First-principles data

1. NaInS2 (R3m, no. 160): DFT (PBEsol) volume 21.1 Å³/atom; vs measured: NaInS2 (R-3m): volume 20.76 Å³/atom (diffraction)
2. alpha-molybdenum monoboride: HSE12 density of states within about 0.2 eV of the Fermi level 0.240 states/eV per atom
3. Sc2InN3 (Immm), +3% uniaxial strain along [100]: r2SCAN meta-GGA lattice constant a 3.335 Å, lattice constant b 4.521 Å, lattice constant c 9.627 Å, density 5.646 g/cm³, mean distance to the nearest neighbour 2.255 Å, shortest distance from Sc to its first shell of neighbours 2.252 Å
4. Cs2CN2 (C2/m): DFT (PBEsol) (remark: without LO-TO splitting) top optical phonon 1983 cm-1
5. scandium monogermanide (Cmcm, no. 63), under biaxial strain of +1.6% in the (001) plane, other dimensions fixed: PET-MAD-S 1.6 (machine-learned potential) lowest optical phonon at the zone centre (negative if imaginary) 109.7 cm⁻¹
6. GeSn2 (P3m1, no. 156), uniaxial strain ε = +1.5% along [0001]: DFT (PBEsol) density of states within about 0.4 eV of the Fermi level 0.161 states/eV per atom, energy relative to the unstrained cell 1.706 meV/atom, uniaxial stress, positive in tension 1.051 GPa
7. GeSi7 (Cm): HSE06 hybrid DFT volume 20.4 Å³/atom
8. Cs2AuAs (Cmcm, no. 63), +1.5% equibiaxial strain in (001): r2SCAN meta-GGA (remark: doubtful) mean electronic relative permittivity 6.313, long-wavelength refractive index (mean over directions) 2.513
9. Ba2SrCdS4 (Cmmm, no. 65): DFT (PBEsol) mean electron mass 0.21 m_e
10. BaZnGa2Al (I-4m2, no. 119): HSE06 hybrid DFT calculated band gap 0.00 eV
11. NiAuAgIn (I-4m2, no. 119): HSE06 hybrid DFT volume 16.4 Å³/atom
12. Nb2TiSiC4 (P3m1, no. 156), under uniaxial strain of +2.4% in the [11-20] direction, other dimensions fixed: DFT-LDA calculated band gap 0.00 eV
13. SrIr2B2 (Fddd, no. 70): r2SCAN meta-GGA density of states within about 0.2 eV of the Fermi level 0.158 states/eV per atom
14. ScIn2Al (I-4m2): HSE06 hybrid DFT calculated band gap 0.00 eV
15. WTa2Mo6 (P-31m, no. 162): MS1 volume 16.0 Å³/atom
16. CuCrSe2 (R3m): MACE-MPA-0 (machine-learned potential) (remark: without LO-TO splitting) top optical phonon 247 cm-1